DFT results

Ho in R-3m; r²SCAN; volume 31.4 Å³ per atom [measured: Ho (P63/mmc): volume 31.12 Å³/atom (diffraction)]
K2Pu2HfTe6 in C2/m; r2SCAN+rVV10; volume 37.3 Å³ per atom
InPtTa$_6$ in Pm$\bar{3}$; r²SCAN; volume 17.9 Å³ per atom
Co5NiAl6 in Cmmm; r²SCAN; volume 11.5 Å³ per atom
Mn$_4$GeSe$_8$ in R$\bar{3}$m; r²SCAN; volume 22.4 Å³ per atom
RbGdCl4 in P2/c; r2SCAN+rVV10; volume 31.6 Å³ per atom
RbNa$_2$O$_4$ in P1; r²SCAN; volume 15.1 Å³ per atom
HfVNi2Cu2Al2 in P-4m2; r²SCAN; volume 13.2 Å³ per atom
Cd$_2$BiLuO$_6$ in R$\bar{3}$; r²SCAN; volume 13.6 Å³ per atom
V2FePt6 in P-62m; r²SCAN; volume 14.6 Å³ per atom
Cu$_2$O$_5$As in Pnnm; r²SCAN; volume 12.8 Å³ per atom [measured: volume 13.06 Å³/atom (diffraction)]
PuNp$_6$O$_{12}$ in P$\bar{1}$; r2SCAN+U; volume 15.5 Å³ per atom